HSE06 gives Cu3Au-type Pt3In an average volume per atom of 16 Å³ per atom. In the lab, it shows a volume of 15.86 Å³/atom (diffraction).
MACE-MPA-0 (machine-learned potential) predicts that TiNb2Sn (P42/mmc) (remark: without LO-TO splitting) has a highest Γ-point phonon frequency of 261 cm^-1.
SevenNet-0 (machine-learned potential) predicts that Pd4CuGaAs (P4/mmm) has an elastic modulus C44 of 36.70 GPa, an isotropic Poisson ratio (VRH) of 0.406, a longitudinal sound speed in the polycrystalline material of 4.281 km s⁻¹, a polycrystalline shear wave velocity of 1.706 km s⁻¹ and a Debye temperature Θ_D from the average sound velocity of 231.0 K.
PBEsol gives Hg3S2Se (P63mc) a compression modulus of 56 GPa.
LDA gives ZnCdTi4O10 (Amm2) an average volume per atom of 13 Å³ per atom.
r2SCAN predicts that SrAuSb (P-6m2) (-1.6% strain applied along the [11-20] axis) has a cell length c of 13.34 Å, a crystallographic density D_x of 7.984 g/cm³, an average nearest-neighbor distance ⟨d_NN⟩ of 2.954 Å, a minimum first-shell coordination distance d_min of Au of 2.703 Å, a maximum distance from Au to its first-shell neighbors of 2.714 Å and an average strain perpendicular to the loading direction of 0.512 %.
r2SCAN gives LaLu3N2Se2F2 (Cm) (+1% biaxial strain parallel to (010), zero out-of-plane strain) a lowest Γ-point phonon frequency excluding acoustic modes (imaginary reported as negative) of 64.49 cm^-1, a mean electronic dielectric constant ε_∞ of 5.479 and a direction-averaged n(0) of 2.341.
PET-OMat-S (machine-learned potential) predicts that Sc2InN (P63/mmc) has an isotropic shear modulus μ (Hill approximation) of 60.48 GPa, a Hill Young's modulus E_H of 146.7 GPa, an elastic modulus C11 of 190.6 GPa, an elastic modulus C12 of 57.45 GPa, an elastic modulus C13 of 33.36 GPa and an elastic modulus C33 of 148.4 GPa.
PET-MAD-S 1.6 (machine-learned potential) predicts that TaSc2Ru3 (P4/mmm) has an elastic modulus C44 of 66.45 GPa, an isotropic Poisson ratio (VRH) of 0.247, a longitudinal sound speed in the polycrystalline material of 5.263 km s⁻¹, a polycrystalline shear wave velocity of 3.052 km s⁻¹ and a Debye temperature Θ_D from the average sound velocity of 398.1 K.
PBEsol predicts that V4Al3 (I4/mmm) has an average volume per atom of 14 Å³ per atom.
r2SCAN gives chalcopyrite CuBS2 (+2.25% biaxial strain parallel to (100), zero out-of-plane strain) a strain energy of 11.70 meV/atom and an average in-plane stress (tensile positive) of 5.646 GPa.
LDA gives Sb3Al2N5 (I-4m2) a N(E) within ~0.2 eV of E_F of 0.245 states/eV per atom.